Computed values

HSEsol predicts that rhombohedral ScInGaAlSe₆ [R3] has a calculated energy band gap of 1.5 eV.

HSEsol predicts that a (010) slab of monoclinic ordered Zr₀.₅Ti₀.₅O₂ [P2₁/m] (thickness t = 3.8 Å) has a calculated energy band gap of 5.7 eV. Measurements on bulk Zr0.5Ti0.5O2 (alloy, Pbcn) find a band gap of 3.65 eV (diffuse reflectance at room temperature).

RPBE+D3 gives monoclinic arsenic selenide [C2/m] a calculated energy band gap of 0.5 eV. Measurements on As2Se3 (amorphous) find an optical gap of 1.8 eV (bulk glass).

DFT-HSE06 gives monoclinic LN [C2/m] a calculated energy band gap of 5.2 eV. In experiments on LiNbO3 (R3c), the band gap is 4.0 eV (approximate).

HSE06@PBE predicts that InGaAlP3 [Imm2] has a calculated energy band gap of 2.2 eV.

revPBE+D3(BJ) predicts that Cu2Zn [Cmcm] has a calculated energy band gap of 0.0 eV.

revPBE gives hcp Li [P63/mmc] a calculated energy band gap of 0.0 eV. In the lab, Li (bcc, Im-3m) shows a band gap of 0 eV (a metal, no gap).

DFT-PBEsol gives a (110)-oriented film of beryllium osmium silicide (BeOs₂Si) (film thickness ~8 Å, plane indexed on the ordered lattice, Ge replacing the outermost Be atoms) a calculated energy band gap of 0.0 eV.

HSE06@PBE predicts that AlBN2 [Cm] has a calculated energy band gap of 4.3 eV.

PBE0@PBE gives a two-dimensional (2D) nanosheet of In₂GaSb₃Te₉ a calculated energy band gap of 1.0 eV.

HSEsol predicts that a (112̄0) slab of rhombohedral ordered In₀.₅Al₀.₅As₀.₅Sb₀.₅ [R3m] (thickness t = 8.7 Å) has a calculated energy band gap of 1.5 eV.

DFT-r2SCAN predicts that a (110) slab of tetragonal ordered In₀.₅Ga₀.₅N [I4̄2d] (thickness t = 6.8 Å) has a calculated energy band gap of 1.0 eV. When In0.5Ga0.5N (alloy, wurtzite, P63mc) is measured, the band gap is 1.75 eV (film, 295 K, optical absorption).

PBE+D3(BJ) gives monoclinic tantalum niobium tungsten sulfide (TaNbWS₆) [Cm] a calculated energy band gap of 0.0 eV.

DFT-PBEsol gives the (11-20) surface of Al2PAs [R3m] (5.9 Å film) a calculated energy band gap of 0.3 eV.

PBE0@PBE predicts that a (112̄0) slab of rhombohedral gallium aluminum oxide (GaAlO₃) [R3̄] (thickness t = 4.9 Å) has a calculated energy band gap of 4.4 eV. When GaAlO3 (alloy, R-3c) is measured, the band gap is 6.45 eV (film, XPS energy-loss onset).

PBE0@PBE predicts that orthorhombic ordered Sr₀.₅Ca₀.₅H₂ [Pmn2₁] has a calculated energy band gap of 4.7 eV.

DFT-HSE06 predicts that a (010) slab of brookite (titania) (thickness t = 4.6 Å) has a calculated energy band gap of 5.0 eV. Experiment gives bulk TiO2 (brookite, Pbca) a band gap of 3.0 eV.

DFT-PBE gives Sc2AlGaO6 [Cm] a calculated energy band gap of 2.8 eV.

WC gives a (010) slab of monoclinic ordered Hf₀.₅Zr₀.₅Si [P2₁/m] (thickness t = 3.8 Å) a calculated energy band gap of 0.0 eV.

DFT-PBEsol gives AlGa3O6 [Pm] a calculated energy band gap of 2.3 eV. Experiment gives Al0.5Ga1.5O3 (alloy, monoclinic beta, C2/m) a band gap of 5.15 eV (film, XPS energy loss onset).

DFT-PBE gives a (010)-oriented film of ordered Ta₀.₅Nb₀.₅ (t_film ≈ 14 Å, surface ∥ parent {110}_cubic, outermost Nb → Hf) a calculated energy band gap of 0.0 eV.

HSE06@PBE gives a (112̄0) slab of rhombohedral Al₂CTe [R3m] (thickness t = 7.3 Å) a calculated energy band gap of 1.6 eV.

HSE06@PBE gives a two-dimensional (2D) nanosheet of monoclinic ordered Sn₀.₅Ge₀.₅Se [P2₁/m] (1L) a calculated energy band gap of 1.2 eV.

HSE06@PBE gives a (010) slab of orthorhombic Ga₃PAs₂ [Imm2] (thickness t = 12.0 Å) a calculated energy band gap of 1.7 eV.